Calculated properties

We ran HISS on Sn2AlGeC3N [Pm] and found that its highest zone-centre vibration of the computed cell is 776.7 cm⁻¹ and its energy of mixing from AlSn3C3N and AlGe3C3N in the Pm structure is 5.202 meV/atom.
We ran PET-MAD-S 1.6 (machine-learned potential) on Mo2Ga [I4/mmm] and found that its bulk modulus is 164 GPa.
We ran PBEsol on ZnLi2SiS4 [Pmn21] (remark: doubtful) and found that its hole mass (harmonic mean over directions) is 1.280 m_e.
We ran PET-OMat-S (machine-learned potential) on ordered K0.5Na0.5CuBr2 [I222] and found that its bulk modulus is 10 GPa.
When MgCd2ZnS4 [Pm] is calculated with PBE0-1/3, the volume is 23.1 Å³/atom.
We ran MS2 on PbCdAg2S2Se2 [Fmm2] (under +2.4% shear between [100] and [010]) and found that its density of states within about 0.2 eV of the Fermi level is 0.089 states/eV per atom.
When Sc2S2Se [Immm] is calculated with LDA, the volume is 21.2 Å³/atom.
When BiAg3Se4 [P-43m] is calculated with r²SCAN, the volume is 28.3 Å³/atom.
We ran PBEsol on lithium thioindate [Pmn21] (remark: without LO-TO splitting) and found that its highest zone-center phonon is 423 cm-1. Experimentally, LiInS2 (Pna21) has a highest zone-centre phonon of 400 cm⁻¹ (at room temperature, by infrared reflectivity, on a single crystal).
We ran r²SCAN+D3(BJ)-ATM on IrRbS2 [R-3m] and found that its electron effective mass is 0.39 m_e.
We ran HSE06 on MoWHfTa [F-43m] and found that its density of states within about 0.2 eV of the Fermi level is 0.981 states/eV per atom and its mean Fermi velocity is 6.346 10⁵ m/s.
When Sc3Zn2Ga [P-3m1] (+1.6% biaxial strain in the (0001) plane, other dimensions held) is calculated with PBEsol, the lowest optical phonon at the zone centre (negative if imaginary) is 99.11 cm⁻¹.
We ran HSEsol+SOC on 1T-silicon ditelluride [P-3m1] and found that its volume is 27.3 Å³/atom.
We ran r²SCAN on PbThRb2SeS3 [Pm] (using the K2ThPbSeS3 cell parameters) and found that its theoretical smallest direct gap is 2.374 eV.
When AuAgBa2O4 [C2/m] is calculated with PBE0+SOC (remark: without LO-TO splitting), the highest zone-center phonon is 581 cm-1.
We ran TASK on TaAu3Se2Te2 [Cmm2] (using the Ag3TaSe2Te2 cell parameters) and found that its theoretical smallest direct gap is 1.793 eV.